Computed values

Formula, Symmetry, Case, Method, Remark, Result, experiment
ordered W0.25Mo0.75Te2, P-6m2, "I_Te (site 4 of 4), 1 in 24", rev-vdW-DF2, -, cell length a 3.530 Å; lattice parameter c 28.16 Å; average distance from the dopant site to its 3 nearest neighbors 2.818 Å; ΔV/V (per-atom volumes) -0.240 %, -
FePt2Hg, P4/mmm, "V_Fe (q = 0), 32-atom cell, from the pure elements", DFT-PBE, -, E_f 1.58 eV, -
ordered In0.5Al0.25Ga0.25N, Pm, -, GLLB-SC, -, computed band-gap energy 1.86 eV, -
VBrCl, Cm, "S substituting for Br, 1 in 12", PBE0, -, computed widest DOS gap near the Fermi level E_F 2.217 eV; computed occupied-unoccupied gap 1.948 eV; total magnetization of the cell 1 μ_B; maximum local spin moment 2.463 μ_B, -
Na2AgAl3O6, C2/m, -, DFT-PBEsol, -, ΔH_f -2.33 eV/atom, -
tetrapalladium sulfide, P-421c, "(100)-oriented surface, 7.6 Å film", DFT-PBE, -, specific surface energy 1.27 J m⁻², -
manganese, Fm-3m, -, DFT (LDA), doubtful, mean atomic volume 10.1 Å^3/atom, Mn (I-43m): volume 12.20 Å³/atom (diffraction)
zinc metastannate, C2/m, "(100)-oriented surface, 12.6 Å film", optB86b-vdW+U, -, electron affinity 5.67 eV, -